First-principles data

Compound & Symmetry & Case & Functional & Remark & Volume [Å³/atom] & observed \\
\hline
AuCl$_2$K & R-3m & - & PBEsol+D3(BJ) & doubtful: it relaxed to a cell whose proportions differ from the given one's by over 8% & 34 & - \\
Zr2TiSSe5 & Cm & at 1 GPa & LDA & - & 22 & - \\
In2Sb2S3Te3 & R-3m & - & HSE06+D3(BJ) & - & 25 & - \\
RbPtO6Cl & P312 & -0.5% uniaxial strain along [0001] & optB88-vdW & - & 15 & - \\
La2SbS & C2/m & - & PBEsol & - & 29 & - \\
Ba$_2$ZnAsP & #46 & - & MS1 & - & 30 & - \\
KAuO$_2$ & #63 & - & SevenNet-0 (machine-learned potential) & - & 21 & KAuO2 (Pmmm): volume 15.75 Å³/atom (diffraction) \\
InGa$_2$ & #227 & - & PBEsol & - & 21 & - \\
AlB$_4$N$_5$ & #160 & at 20 GPa & PBEsol & - & 6 & - \\
TlAgNa$_2$Br$_2$Cl$_4$ & P1, triclinic & - & PBEsol & - & 26 & - \\
MgZn$_5$Se$_6$ & #25 & - & N12 & - & 23 & - \\
TiW3N4 & P-6m2 & - & r²SCAN-L & - & 10 & - \\
CrRh & #51 & at 2 GPa & PBEsol & - & 12 & - \\
Hf$_6$Al$_3$CN$_2$ & #12 & - & r²SCAN+SOC & - & 16 & - \\
La$_2$Pt$_4$ZnAg$_3$ & #21 & - & r²SCAN & - & 20 & - \\
NbGa & #63 & - & MACE-MPA-0 (machine-learned potential) & - & 16 & - \\
La$_2$Sc$_3$P$_4$As & #44 & - & HSE06 & - & 23 & - \\
GaAl$_4$N$_5$ & #87 & +1.5% uniaxial strain along [001] & r²SCAN & - & 9 & - \\
Rh$_3$Pt$_6$ZnCd$_2$ & #12 & - & r²SCAN & - & 15 & - \\
BaMnRhP2 & I-4m2 & - & MACE-MPA-0 (machine-learned potential) & - & 20 & - \\
Hf$_2$TaSe$_4$Te$_2$ & #156 & +0.5% uniaxial strain along [1-100] & r²SCAN+D3(BJ) & - & 26 & - \\
SnSi4Ge2C & Pm & - & PBEsol & - & 19 & - \\
Na$_2$AsPS$_4$ & #1 & +1% uniaxial strain along [001] & optB86b-vdW & - & 23 & - \\
MgSbO$_2$F & #11 & - & BEEF-vdW & - & 14 & - \\